DFT (LDA) predicts that SmTe [P6_3/mmc, No. 194] (initial structure: NiAs type) has an energy of formation of -1.59 eV/atom. Measurements on TaNi2 (I4/mmm) at ambient pressure find a volume of 13.23 Å³/atom (diffraction). DFT-PBE gives TaNi2 [I4/mmm, No. 139] (under 6 GPa) a volume of 12.9 Å³/atom. DFT-PBEsol predicts that ordered In0.5Ga0.5AlSe3 [R3, No. 146] (remark: doubtful: the gap is so narrow that the bands may be inverted) has a mean electron mass of 0.05 m_e. PET-MAD-S 1.6 (machine-learned potential) predicts that AgSn3 [Pm-3m, No. 221] (remark: without LO-TO splitting) has a top optical phonon of 102 cm-1. DFT-PBEsol predicts that a two-dimensional structure of GaSe (+1.5% equibiaxial in-plane strain) has a lowest optical phonon at the zone centre (negative if imaginary) of 52.49 cm⁻¹. DFT-PBEsol gives a two-dimensional structure of NbSe2 a work function of 5.58 eV. DFT (LDA) gives CuBiPCl [P3m1] a theoretical smallest direct gap of 0.997 eV. DFT-PBE gives LaLuAl2O6 [I-42m, No. 121] (+2.4% uniaxial strain parallel to [001]) a mean electron mass of 0.75 m_e. revPBE gives Cd2HgZnS4 [P3m1] (P3m1 order with 30% unlike pairs) (remark: doubtful: it includes the strain energy of another functional's geometry) an energy relative to the P3m1 order with 20% unlike pairs of 1.068 meV/atom. SevenNet-0 (machine-learned potential) predicts that Ca2Hg3Ge [R-3m, No. 166] has an energy of formation of -0.36 eV/atom. DFT-PBE predicts that La2YTaO7 [Cmmm, No. 65] (remark: doubtful) has a mean electron mass of 0.95 m_e. optB88-vdW gives Pb3ZrTi2O9 [P4mm, No. 99] a hole mass (harmonic mean over directions) of 0.518 m_e. DFT-PBEsol gives Ti6AlInC2 [Pmma] a longest distance from Al to its first shell of neighbours of 2.947 Å. DFT-PBEsol predicts that ordered Sr0.25Ca0.75O [C2/m, No. 12] has a lattice constant a of 11.42 Å, a lattice constant b of 3.439 Å, a lattice constant c of 5.977 Å, a density of 3.906 g/cm³, a mean distance to the nearest neighbour of 2.386 Å and a β of the conventional cell of 100.1 °. DFT-PBE predicts that ordered Si0.5Ge0.5 [R-3m, No. 166] ((0001)-plane biaxial strain: -2%) has a lowest optical phonon at the zone centre (negative if imaginary) of 84.07 cm⁻¹. Experiment gives CsMnI3 (P63/mmc) a volume of 40.42 Å³/atom (diffraction). DFT-PBEsol predicts that CsMnI3 [P6_3/mmc, No. 194] has a volume of 36.4 Å³/atom.